Within PBEsol, monoclinic sodium hydroxide is found to have a theoretical largest energy gap near the Fermi level of 2.988 eV and a theoretical occupied-unoccupied gap of 2.988 eV. α-cristobalite SiO2 [P41212] was studied in LDA, where its cell volume per atom equals 14.1 Å³ per atom. Experiment gives it a volume of 14.36 Å³/atom (301 K, diffraction). A neutral C vacancy ($\mathrm{V_{C}}$) in Hf$_4$C$_3$N [No. 221] (32-atom supercell, referenced to the pure elements) was studied in PET-OMat-S (machine-learned potential), where its energy of formation equals 1.79 eV. A neutral Ca vacancy ($\mathrm{V_{Ca}}$) in ordered Sr$_{0.5}$Ca$_{0.5}$ [No. 123] (32-atom supercell, Sr-rich conditions) was studied in r2SCAN, where its energy of formation equals 1.10 eV. A neutral O vacancy ($\mathrm{V_{O}}$) (next to 3 Mg and 1 Zn) in MgCdZn$_2$O$_4$ [No. 156] (32-atom supercell, referenced to the pure elements) was studied in PBEsol+D3(BJ) (remark: doubtful: it includes the strain energy of another functional's geometry), where its energy of formation equals 5.50 eV. Within PBEsol, Ag$_2$InSn [No. 123] (remark: doubtful) is found to have a DOS near E$_F$ (about ±0.4 eV) of 0.330 states/eV per atom. B19 WIr was studied in LDA, where its DOS near E$_F$ (about ±0.2 eV) equals 0.626 states/eV per atom and its mean carrier speed at the Fermi energy equals 5.480 10⁵ m/s. Within PBE0@PBE, HfSnS$_4$ (010) [No. 7] (d$_{slab}$ = 12.6 Å) is found to have an electron affinity χ of 4.91 eV. Within PBEsol, Al$_6$AsP$_2$Sb$_3$ [No. 8] is found to have a cell volume per atom of 25.1 Å³ per atom. NiAs-type iron telluride (11$\bar{2}$0) (d$_{slab}$ = 8.0 Å) was studied in PET-OMat-S (machine-learned potential), where its surface energy per unit area equals 0.54 J/m^2. ordered Si$_{0.5}$Ge$_{0.5}$ (100) [No. 51] (7.9 Å thick hydrogen-passivated film) was studied in PBEsol, where its electron affinity χ equals 3.39 eV. Within RPBE, the (11-20) surface of Ti2NBr [P-6m2] (9.3 Å film) (remark: doubtful: it includes the strain energy of another functional's geometry) is found to have a surface energy per unit area of 0.11 J/m^2. A neutral La interstitial in LaPd2As2 [I4/mmm] (25-atom cell) was studied in PBEsol, where its DOS near E$_F$ (about ±0.4 eV) equals 0.368 states/eV per atom. A neutral Zn vacancy (site 2 of 5) in CdZn5S6 [P3m1] (36-atom cell) was studied in PBEsol (remark: doubtful: the moment doesn't fit the electron count, so bands are partly filled on this k-mesh), where its net spin magnetic moment per cell equals 0.761 μ_B and its maximum local spin moment equals 0.067 μ_B. Within SevenNet-l3i5 (machine-learned potential), ZnGaAlO$_4$ [No. 74] is found to have a formation energy per atom of -2.20 eV/atom. Within PBE0@PBE, TlAlPAs (11$\bar{2}$0) [No. 156] (d$_{slab}$ = 4.1 Å) is found to have a theoretical minimum direct band gap of 3.311 eV.